Computed values

DFT (LDA) run on Hg2SSe (#160) (remark: doubtful) finished: volume per atom = 26.5 Å³/atom
PET-OMat-S (machine-learned potential) run on In2GaAl3N6 (Cm) finished: volume per atom = 12.4 Å³/atom
PBE+U run on Ba2SrNi2O5 (#71) finished: volume per atom = 16.1 Å³/atom
PET-MAD-S 1.6 (machine-learned potential) run on TaSbO5 (P2/m), +1.2% biaxial strain in the (001) plane finished: volume per atom = 12.5 Å³/atom
DFT-r2SCAN run on B2 ZrRu finished: volume per atom = 17.3 Å³/atom; vs measured: volume 17.21 Å³/atom (diffraction)
DFT-PBEsol run on ZrSi3O8 (#5) finished: volume per atom = 18.0 Å³/atom
DFT (LDA) run on In4As3P (P-43m) finished: volume per atom = 26.7 Å³/atom
GFN1-xTB (tight binding) run on SiGe (#40) finished: volume per atom = 23.1 Å³/atom
MACE-MPA-0 (machine-learned potential) run on Nd2CuO4 (#139), -1.5% axial strain in the [001] direction finished: volume per atom = 13.8 Å³/atom; vs measured: unstrained Nd2CuO4 (I4/mmm): volume 13.53 Å³/atom (diffraction)
DFT-PBE run on CaPd2Si2 (#139) finished: volume per atom = 17.7 Å³/atom
PBE+D3(BJ) run on In2AlPAs2 (#119) finished: volume per atom = 25.5 Å³/atom
optB88-vdW run on WTaS3Se (#156) finished: volume per atom = 19.7 Å³/atom